First-principles data

[PBEsol] cubic P3SSn4 in #221: volume per atom = 21.4 Å³/atom
[r²SCAN] hexagonal CoHf3In2Ti3 in #189: volume per atom = 19.2 Å³/atom
[vdW-DF-cx] orthorhombic AuCsS in #63: volume per atom = 32.2 Å³/atom
[r²SCAN] monoclinic Cr2NaO8Sc in #12: volume per atom = 14.1 Å³/atom
[r²SCAN] γ-zirconium monohydride: volume per atom = 13.1 Å³/atom; vs expt.: volume 13.01 Å³/atom (diffraction)
[vdW-DF3-opt2] rhombohedral germanium telluride: volume per atom = 27.4 Å³/atom; vs expt.: GeTe (Fm-3m): volume 27.16 Å³/atom (diffraction)
[r2SCAN+rVV10] Lu3Al5C6 in P31m: volume per atom = 12.8 Å³/atom
[r2SCAN+rVV10] orthorhombic P4S in #59: volume per atom = 22.3 Å³/atom
[r²SCAN] rhombohedral CaN2Sn in #166: volume per atom = 13.1 Å³/atom
[r²SCAN] rhombohedral CsLuO2 in #160: volume per atom = 17.7 Å³/atom
[HSE06] tetragonal Al2AsCuSe2 in #119: volume per atom = 22.3 Å³/atom
[r²SCAN] tetragonal Sc2Yb in #139: volume per atom = 27.6 Å³/atom
[r²SCAN] monoclinic Cs4O4Th in #12: volume per atom = 34.2 Å³/atom
[r²SCAN] tetragonal GeSTh in #139: volume per atom = 22.5 Å³/atom; vs expt.: volume 22.18 Å³/atom (diffraction)
[r2SCAN+rVV10] tetragonal Cu4S4Sn in #121: volume per atom = 18.2 Å³/atom; vs expt.: Cu4S4Sn (P21/c): volume 18.66 Å³/atom (170 K, diffraction)
[PBEsol] Ti3O4F2 in P4/mmm: volume per atom = 10.4 Å³/atom